K2NiI6 [P4/mnc]; mBJ; calculated band gap in mBJ: 0.29 eV
MgIn2SnSb4 [I-4]; mBJ; calculated excess of the least direct gap over the band gap in mBJ: 0.00 eV
CoWF6 [R-3]; r2SCAN+U; calculated band gap: 2.0 eV
Fe5TiNbO12 [R3]; r2SCAN+rVV10; formation energy: -2.2 eV/atom
Rb2MnGeCl6 [Fm-3m]; r2SCAN+U; volume: 27 Å³/atom
Ca2Ni4SiP3 [P4mm]; r2SCAN; volume: 14 Å³/atom
Cr2OsO6 [P42/mnm]; r2SCAN+rVV10; formation energy: -1.9 eV/atom
Na2FeBr4 [Cmmm]; r2SCAN+rVV10; largest atomic moment: 3.58 μB; magnetisation: 0.00 T
K2PtTe [Cmcm]; r2SCAN+rVV10; density: 5.61 g/cm³; energy above competing phases: 170 meV/atom; cohesive energy: 3.35 eV/atom
KNbCl3 [P63/mmc]; r2SCAN; density: 3.06 g/cm³; energy above competing phases: 148 meV/atom; cohesive energy: 3.89 eV/atom
Rb2CoS3 [C2/m], compare: mixture; LDA against the same mixture; energy in LDA above the mixture of its competing phases: 81 meV per atom
SrVHO2 [P4/mmm]; r2SCAN linear response, Monte Carlo; Néel temperature by linear response: 462 K; vs measured: Néel temperature 378 K
AgTcCl6 [C2]; r2SCAN+rVV10; calculated band gap: 0.0 eV
LaMnO3 [Im-3]; r2SCAN; volume: 12 Å³/atom; vs measured: LaMnO3 (Pnma): volume 12.24 Å³/atom (298 K, diffraction)
ScZr2Si2 [P4/mbm]; r2SCAN; volume: 19 Å³/atom
CsRuCu3As2 [Pnma]; r2SCAN+rVV10; density: 6.96 g/cm³; energy above competing phases: 104 meV/atom; cohesive energy: 3.91 eV/atom; states at Fermi level: 0.32 per eV per atom
Sr3BiO3I3 [P21/m]; HSE06; calculated band gap: 4.9 eV
Co3InGe2 [P6/mmm]; r2SCAN; shear modulus: 92 GPa; Young's modulus: 233 GPa
FeNiP [P-62m]; r2SCAN; formation energy: -0.4 eV/atom
Li9SbAs2 [I4/mmm]; DD-r2SCANH with spin-orbit coupling; calculated band gap: 1.8 eV
Li3Mn2Fe3O8 [P2]; r2SCAN; calculated least direct gap: 0.06 eV
Eu2CoSi2O7 [P-421m]; r2SCAN+U; density: 5.34 g/cm³; energy above competing phases: 59 meV/atom
Ba3LaCu3NiO8 [C2/c]; r2SCAN; largest atomic moment: 1.53 μB; magnetisation: 0.00 T; lead of parallel spins over the best other order: -67 meV per magnetic atom
TiCuAl [Cmcm]; PBE; net magnetic moment: 0.4 μB/atom
LiReO4 [P3121]; r2SCAN; volume: 17 Å³/atom; vs measured: LiReO4 (P-1): volume 14.47 Å³/atom (diffraction)
Co3O4 [Fd-3m]; r2SCAN; net magnetic moment: 0.0 μB/atom
K2LiFeCl6 [I4/mcm]; r2SCAN+U+rVV10; volume: 23 Å³/atom
AgI [P3m1]; HSE06; calculated least direct gap: 1.96 eV; vs measured: AgI (P63mc): band gap 2.8 eV
GeO2 [I213]; r2SCAN; calculated band gap: 4.5 eV; vs measured: GeO2 (rutile, P42/mnm): band gap 4.6 eV
BaBiO2I [C2/m]; HSE06; calculated least direct gap: 4.35 eV
AgCrSe2 [R3m]; r2SCAN+rVV10; density: 6.33 g/cm³; energy above competing phases: 1 meV/atom; cohesive energy: 3.65 eV/atom
Cs2TlLuI6 [Fm-3m]; HSEsol; net magnetic moment: 0.0 μB/atom